{"compound": "Ni3B", "space_group": "#121", "experiment": "Ni3B (Pnma): band gap = 0 eV (a metal, no gap)", "method": "HISS", "calculated energy gap [eV]": 0.00}
{"compound": "Fe2CoPtB2", "space_group": "#42", "method": "HSE06", "calculated energy gap [eV]": 0.00}
{"compound": "AgSbS2", "space_group": "Pnma", "system": "(100) surface, 6.2 Å film", "experiment": "bulk AgSbS2 (miargyrite, monoclinic, Cc): band gap = 1.72 eV (powder, diffuse reflectance spectroscopy)", "method": "HISS", "calculated energy gap [eV]": 1.13}
{"compound": "ZrSe2", "space_group": "#186", "system": "freestanding sheet, 4 layers", "experiment": "ZrSe2 (P-3m1): band gap = 1.1 eV (film, doped, 1 layer, 300 K, ARPES)", "method": "HSE06+D3", "calculated energy gap [eV]": 1.06}
{"compound": "Ir3Co", "space_group": "#139", "method": "HSE06", "calculated energy gap [eV]": 0.00}
{"compound": "Ga3N2P", "space_group": "P3m1", "system": "(11-20) surface, 10.2 Å film", "method": "HSE12", "calculated energy gap [eV]": 1.26}
{"compound": "CaRuBN", "space_group": "P4/nmm", "system": "(100) surface, 5.4 Å film", "method": "v2-sregTM", "calculated energy gap [eV]": 0.00}
{"compound": "TaTi2C3", "space_group": "#164", "system": "(10-10)-oriented surface, 10.7 Å film", "method": "HSEsol", "calculated energy gap [eV]": 0.00}
{"compound": "BaSrPt", "space_group": "#156", "method": "HSE03", "calculated energy gap [eV]": 0.00}
{"compound": "TaVSi", "space_group": "Pnma", "system": "(001) surface, 3.9 Å film", "method": "HSE06", "calculated energy gap [eV]": 0.00}
{"compound": "W6Mo", "space_group": "I4/mmm", "system": "(101) surface, 9.4 Å film", "method": "WC", "calculated energy gap [eV]": 0.00}
{"compound": "Cu8In", "space_group": "#139", "method": "SOGGA", "calculated energy gap [eV]": 0.00}
{"compound": "ZrRuCoGa", "space_group": "#216", "method": "PBEsol", "calculated energy gap [eV]": 0.00}
{"compound": "TlAsS2", "space_group": "#2", "system": "freestanding sheet, 2 layers", "experiment": "bulk TlAsS2 (lorandite, P21/c): band gap = 1.8 eV", "method": "HSE06", "calculated energy gap [eV]": 1.96}
{"compound": "ScSb3Se4Te2", "space_group": "#6", "system": "freestanding sheet, 2 layers", "method": "MVS", "calculated energy gap [eV]": 0.40}
{"compound": "Ga2GeS", "space_group": "#122", "system": "(1 1 0)-oriented surface, 7.9 Å film", "method": "HSE06", "calculated energy gap [eV]": 1.61}